DFT results

Crystal, Space group, System, experiment, Functional, Remark, Top optical phonon [cm⁻¹]
half-Heusler VCoSn, -, -, -, PET-OMat-S (machine-learned potential), without LO-TO splitting, 251
L11 PtCu, "R-3m, no. 166", +3% biaxial strain in the (0001) plane, -, MEAM (force field), without LO-TO splitting, 181
B2 CoGa, "Pm-3m, no. 221", -, -, PET-OMat-S (machine-learned potential), without LO-TO splitting, 227
wurtzite AlN, P63mc, at 8 GPa, "AlN (F-43m): highest zone-centre phonon 646 cm⁻¹ (film, infrared spectroscopic ellipsometry)", PET-OMat-S (machine-learned potential), without LO-TO splitting, 736
L12 ScGa3, Pm-3m, "-2.25% biaxial strain in the (111) plane, other dimensions held", -, PBE, without LO-TO splitting, 263
VMoN2, "Imm2, no. 44", -, -, r2SCAN, without LO-TO splitting, 643
alpha-Ti, -, +1.6% biaxial strain in the (0001) plane, -, WC, without LO-TO splitting, 207
defect chalcopyrite HgGa2S4, I-4, -, -, PBEsol, without LO-TO splitting, 359
Co2P, "Fm-3m, no. 225", -, -, r2SCAN, without LO-TO splitting, 415
B2 ScCu, "Pm-3m, no. 221", -, -, PBEsol, without LO-TO splitting, 193
NbMoCo6, "P-6m2, no. 187", -, -, PBEsol, without LO-TO splitting, 309
TiSiC2, "P3m1, no. 156", -, -, PET-MAD-S 1.6 (machine-learned potential), without LO-TO splitting, 790
Cu3AsS4, I-42m, -, -, r2SCAN, without LO-TO splitting, 331
TlCu2Se2, "I4/mmm, no. 139", -, -, PBEsol, without LO-TO splitting, 201
In2AlSb3, "I-4m2, no. 119", -, -, PET-OMAD-S (machine-learned potential), without LO-TO splitting, 306
InAl3P4, "P-4m2, no. 115", -, -, PBEsol, without LO-TO splitting, 450
TaRhAl2, "P4/mmm, no. 123", -, -, r2SCAN, without LO-TO splitting, 366
NaAg2Sb, "Fm-3m, no. 225", -, -, PBEsol, without LO-TO splitting, 196
cubic Laves phase ScAl2, -, -, -, PBEsol, without LO-TO splitting, 474
LaRuGa, "P4/nmm, no. 129", -, -, PET-MAD-S 1.6 (machine-learned potential), without LO-TO splitting, 220
B2 AuY, Pm-3m, -, -, AM05, without LO-TO splitting, 105
AlHfCN, "R3m, no. 160", -, -, PBEsol, without LO-TO splitting, 700
NaH, "Fm-3m, no. 225", -, "highest zone-centre phonon 500.3 cm⁻¹ (powder, zone-centre TO phonon)", PBEsol, without LO-TO splitting, 527
Mo3Rh, "P-6m2, no. 187", -, -, PBEsol, without LO-TO splitting, 239
WCo2Ag, "P4/mmm, no. 123", on the lattice of TaCo2Ag, -, PBEsol, without LO-TO splitting, 254
NbMo, Pm-3m, -, -, LDA, without LO-TO splitting, 259
B2 ScAg, -, +1% uniaxial strain along [001], -, PBEsol, without LO-TO splitting, 167
AgCu2Sn, "P-6m2, no. 187", -, -, PBEsol, without LO-TO splitting, 272
ecandrewsite (ZnTiO3), -, -, -, PET-OMAD-S (machine-learned potential), without LO-TO splitting, 681
antifluorite K2Se, -, at 4 GPa, -, PBEsol, without LO-TO splitting, 165
CdZnSe2, "P-4m2, no. 115", at 4 GPa, -, PBEsol, without LO-TO splitting, 231
GaAl2N3, "I4/mmm, no. 139", +2% uniaxial strain along [100], -, PBEsol, without LO-TO splitting, 715